{"formula": "rutile ruthenium dioxide", "case": "(1 0 0) surface, film thickness 4.5 Å", "xc": "AM05", "calculated E_gap [eV]": 0.00, "experiment": "bulk RuO2 (rutile, P42/mnm): band gap = 0 eV (metallic, no gap)"}
{"formula": "Li2PbGeS4", "sg": "I-42m", "case": "(100) surface, 16.2 Å film", "xc": "LAK", "calculated E_gap [eV]": 2.34, "experiment": "bulk Li2PbGeS4 (I-42m): band gap = 2.41 eV"}
{"formula": "1T-hafnium disulfide", "case": "nanosheet, thickness of 4 layers", "xc": "optB88-vdW", "calculated E_gap [eV]": 1.11, "experiment": "HfS2 (P-3m1): band gap = 2.06 eV (an indirect gap, at 20 K, by optical transmittance and thermoreflectance, on a single crystal)"}
{"formula": "cubic SiGe4C3", "sg": "P-43m, cubic", "xc": "PBE0", "calculated E_gap [eV]": 1.06}
{"formula": "MnP-type vanadium arsenide", "xc": "DFT-PBE", "calculated E_gap [eV]": 0.00, "experiment": "band gap = 0 eV (metallic, no gap)"}
{"formula": "Na2LiSbO4", "sg": "P-6m2", "xc": "PBE+D3(BJ)", "calculated E_gap [eV]": 0.00}
{"formula": "rhombohedral ZnTiSb2", "sg": "R3m, rhombohedral", "case": "nanosheet, thickness of 4 layers", "xc": "PBE+D3(BJ)", "calculated E_gap [eV]": 0.00}
{"formula": "Mg6SeS5", "sg": "P31m", "xc": "HSE06@PBE", "calculated E_gap [eV]": 4.28}
{"formula": "w-aluminum nitride", "case": "(10-10) surface, film thickness 10.8 Å", "xc": "HSE06@PBE", "calculated E_gap [eV]": 3.95, "experiment": "bulk AlN (P63mc): band gap = 6.02 eV (298 K, direct)"}
{"formula": "trigonal Ga2AlAsSb2", "sg": "P3m1, trigonal", "case": "(11-20) surface, film thickness 4.3 Å", "xc": "revPBE", "calculated E_gap [eV]": 1.47}
{"formula": "orthorhombic CsSrCl3 (cesium strontium chloride)", "sg": "Cmcm, orthorhombic", "case": "(1 1 0) surface, film thickness 4.1 Å", "xc": "PBE+D3", "calculated E_gap [eV]": 4.53}
{"formula": "rhombohedral ZrTiC2", "sg": "R-3m, rhombohedral", "case": "(11-20) surface, film thickness 4.8 Å", "xc": "DFT-PBE", "calculated E_gap [eV]": 0.00}
{"formula": "orthorhombic Ge2SSe", "sg": "Pmc2_1, orthorhombic", "case": "nanosheet, number of layers: 1", "xc": "vdW-DF-cx", "calculated E_gap [eV]": 1.36, "experiment": "bulk Ge2SSe (alloy, Pnma): band gap = 1.28 eV (optical absorption)"}
{"formula": "rhombohedral MgPbSeTe", "sg": "R3m, rhombohedral", "case": "(11-20) surface, film thickness 8.5 Å", "xc": "HSE06@PBE", "calculated E_gap [eV]": 2.13}
{"formula": "orthorhombic AgCuO4", "sg": "Imma, orthorhombic", "case": "(1 1 0) surface, film thickness 8.1 Å", "xc": "PBE+D3(BJ)", "calculated E_gap [eV]": 0.00}
{"formula": "hexagonal ZrMoN2", "sg": "P-6m2, hexagonal", "case": "(11-20) surface, film thickness 8.9 Å", "xc": "DFT (LDA)", "calculated E_gap [eV]": 0.00}
{"formula": "monoclinic FeCoB2", "sg": "P2_1/m, monoclinic", "case": "(0 1 0) surface, film thickness 4.5 Å", "xc": "DFT-PBE", "calculated E_gap [eV]": 0.00}
{"formula": "monoclinic GaAlAsSb", "sg": "Cm, monoclinic", "case": "(0 1 0) surface, film thickness 6.3 Å", "xc": "HSE06@PBE", "calculated E_gap [eV]": 1.16}
{"formula": "ZrSnS4", "case": "nanosheet", "xc": "DFT-HSE06", "calculated E_gap [eV]": 1.17}
{"formula": "LaCuO3", "sg": "R-3c", "case": "(11-20) surface, 8.2 Å film", "xc": "DFT (LDA)", "calculated E_gap [eV]": 0.00}
{"formula": "CoPt", "sg": "P2/m", "case": "(001) surface, 19.4 Å film", "xc": "DFT-PBEsol", "calculated E_gap [eV]": 0.00, "experiment": "bulk CoPt (P4/mmm): band gap = 0 eV (metallic, no gap)"}
{"formula": "tetragonal NiZnAl4", "sg": "I422, tetragonal", "xc": "DFT-PBE", "calculated E_gap [eV]": 0.00}
{"formula": "monoclinic zirconia", "case": "(0 0 1) surface, film thickness 10.6 Å", "xc": "DFT-PBEsol", "calculated E_gap [eV]": 3.88, "experiment": "bulk ZrO2 (P21/c): band gap = 5.5 eV"}
{"formula": "tetragonal lead titanate", "xc": "DFT-PBE", "remark": "doubtful: it relaxed to a cell whose proportions differ from the given one's by over 8%", "calculated E_gap [eV]": 1.96}